## Th3P4-type La3Te4(211) surface
r2SCAN results
H adsorption energy (r2SCAN): -0.60 eV
OOH adsorption energy (r2SCAN): 1.032 eV
difference in adsorption energy (H minus OOH) at the r2SCAN level: -1.63 eV

## Mn5Ni8Sn3 (R-3m)
r2SCAN results
mean atomic volume: 13.4 A^3/atom

## Ga4As3P (P-43m)
HSE06 results
calculated band gap: 1.67 eV
expt.: Ga4As3P (alloy, F-43m): band gap 1.72 eV (film, photoluminescence)

## cubic perovskite BaNbO3 (Pm-3m), (100) surface
r2SCAN+rVV10 results
specific surface energy: 1.48 J/m^2